crystal & space group & system & measured & functional & remark & result \\
\hline
GeH3(NCCCC) at a reaction temperature of 150 °C & - & - & - & B3LYP-D3(BJ) & - & energy of the transition state on the oxide 0.07 eV; energy change for the reaction on oxide -0.41 eV \\
Li2O & Fm-3m & - & - & r2SCAN (on a learned potential's structures, which DFT didn't relax again where its forces were small, with any size correction from that potential's own relaxations) & - & activation barrier for lithium vacancy migration in three dimensions 0.28 eV \\
HfO2:Zr (6 nm, uncomplexed Zr) on SiO2 (1.25 nm) & - & - & - & HSE06 trap levels in multiphonon rate equations with Poisson's equation & - & log10 threshold voltage drift (mV) 0.726 \\
(0001)-oriented MgIBr surface & P-3m1, #164 & - & - & r2SCAN+rVV10 & - & E_vac − E_VBM 6.5 eV \\
(10-10)-oriented TiLiNaF6 surface & P312, #149 & against: InP & - & r2SCAN+rVV10 & - & ionization potential (same functional as the slab calculation) 8.96 eV; electron affinity calculated with the slab's functional 3.38 eV \\
germanium containing 10^19.4 gallium atoms per cm³ as grown in a 10^−3.5 bar hydrogen ambient at 900 °C & - & - & - & VASP (PBEsol with hybrid band edges) & - & log10 of the hole concentration in cm⁻³ 19.40; log10 of the number of compensating elementary charges per cm³ 12.25 \\
GaP incorporating 20% GaAs and 10^19.2 mercury atoms per cm³, grown at 725 °C with anion share 0.47 under a hydrogen pressure of 10^−1.5 bar and subsequently heat-treated at 375 °C & - & - & - & our DFT code (r2SCAN) & in holes, at the solubility limit & log₁₀(doping limit/cm⁻³) 16.87 \\
(001)-oriented Hf3CsTe2 surface & P4/mmm, #123 & - & - & r2SCAN+rVV10 & - & γ_surf 0.3 J/m^2 \\
CdTe co-doped with 10^19.3 cm⁻³ Na and 10^18.8 cm⁻³ Cl and grown at 1000 °C with an anion share of 0.25 & - & - & - & VASP (PBEsol) & - & log10 of the hole concentration in cm⁻³ 11.21; log10 of the solubility limit in cm⁻³ 17.08; supersaturation (μ − μ_sat) 0.220 eV \\
SnS:Li ([Li] = 10^19.3 cm⁻³, growth temperature 625 °C, anion share 0.7) & - & - & - & our DFT code (r2SCAN) & - & log10 of the hole concentration in cm⁻³ 20.15; log10 of the number of compensating elementary charges per cm³ 14.85; log10 of the solubility limit in cm⁻³ 20.60; supersaturation (μ − μ_sat) -0.380 eV \\
(011)-oriented BeCN2 surface & Pnma, #62 & - & - & r2SCAN+rVV10 & - & γ_surf 0.7 J/m^2 \\
Pb2TlBrCl6 & P2_1/m, #11 & - & - & r2SCAN+rVV10 & - & mass per unit volume 5.36 g cm⁻³; E_hull (compound itself excluded from the hull) 34 meV atom⁻¹; cohesive energy of the solid 2.96 eV/atom \\
(0001)-oriented Tl4Rh4Sc surface & R-3m, #166 & - & - & RPBE & - & adsorption energy of atomic hydrogen at the GGA-RPBE level 0.02 eV; *CH3 adsorption energy ΔE from RPBE 1.30 eV; RPBE adsorption energy of H relative to that of CH3 -1.28 eV \\
(101)-oriented BiAuRa surface & I4_1md, #109 & - & - & r2SCAN+rVV10 & - & γ_surf 0.7 J/m^2 \\
ThP2S6 & P4_2/m, #84 & - & - & r²SCAN & - & volume 27 Å³/atom \\
Tl2ZrBr6 & P4/mnc & - & - & r2SCAN+rVV10 & - & volume 32 Å³/atom \\
AlNaPo2 & I4/mcm, #140 & - & - & r2SCAN+rVV10 & - & volume 31 Å³/atom \\
(102)-oriented Sn2Pt2La surface & P4/nmm, #129 & - & - & r²SCAN & - & E_vac − EF 4.0 eV \\
Ga-doped (10^19.6 cm⁻³) GeSi with x_Si = 50% and a growth temperature of 720 °C & - & - & - & VASP (PBEsol with hybrid band edges) & - & log10 of the hole concentration in cm⁻³ 19.60; acceptor ionisation energy 0.0256 eV; supersaturation (μ − μ_sat) -0.138 eV \\
FeCuSr2O5 & Pmmm, #47 & - & - & r2SCAN+U & - & volume 12 Å³/atom \\
thiospinel Ir2CuS4 & Fd-3m, #227 & - & - & r²SCAN & - & formation energy per atom -0.5 eV/atom \\
(001)-oriented TlCl2 surface & I4_1/a, #88 & - & - & r2SCAN+rVV10 & - & γ_surf 0.2 J/m^2 \\
CsCl-type RuV & - & non-spin-polarized & RuV (Pm-3m): volume = 13.50 Å³/atom (diffraction) & r2SCAN+rVV10 & - & volume 13 Å³/atom \\
HgCl2 & Pnma, #62 & - & formation enthalpy = -224.3 kJ/mol (298.15 K) & r2SCAN+rVV10 & - & formation energy per atom -0.8 eV/atom \\